Computed values

| crystal | symmetry | experiment | functional | result |
|---|---|---|---|---|
| D024 HfPd3 | P63/mmc | a = 5.606, c = 9.211 Å (TiNi3 type) | OFR2 | a 5.589 angstrom; lattice constant c 9.170 angstrom |
| Co2MnGe (cobalt manganese germanide) | Fm-3m | a = 5.748 Å | r²SCAN | a 5.685 angstrom |
| C15 LuFe2 | - | a = 7.218 Å (MgCu2 type) | MS2 | a 7.052 angstrom |
| Be2SiO4 | R-3 | a = 12.472, c = 8.252 Å (phenacite, 298 K, X-ray diffraction) | HSE06 | a 12.468 angstrom; lattice constant c 8.242 angstrom |
| skutterudite iridium triantimonide | - | a = 9.253 Å (skutterudite, 298 K) | r2SCANh | a 9.290 angstrom |
| Heusler Rh2CuSn | Fm-3m | a = 6.146 Å (diffraction) | vdW-DF2 | a 6.405 angstrom |
| gadolinium iron borate (GdFe3(BO3)4) | R32 | a = 9.52, c = 7.544 Å (trigonal huntite type, single crystal, 293 K, hexagonal setting, single-crystal X-ray diffraction) | r²SCAN | a 9.565 angstrom; lattice constant c 7.582 angstrom |
| thallium bismuth sulfide (TlBiS2) | R-3m | a = 4.104, c = 21.93 Å (X-ray diffraction) | PBEsol | a 4.083 angstrom; lattice constant c 21.784 angstrom |
| δ-AuSn | P63/mmc | a = 4.32 Å (NiAs type) | B3LYP | a 4.473 angstrom; lattice constant c 5.752 angstrom |
| perovskite samarium chromite | - | a = 3.812 Å (perovskite, cubic or pseudocubic cell, on the paper's own axes) | r²SCAN | a 5.527 angstrom; unit cell dimension b 7.644 angstrom; lattice constant c 5.350 angstrom |
| cubic perovskite CsCaCl3 | Pm-3m | a = 5.396 Å (perovskite) | HSE06+D3 | a 5.353 angstrom |
| rutile NiF2 | P42/mnm | a = 4.651, c = 3.084 Å (tetragonal) | PBE | a 4.723 angstrom; lattice constant c 3.100 angstrom |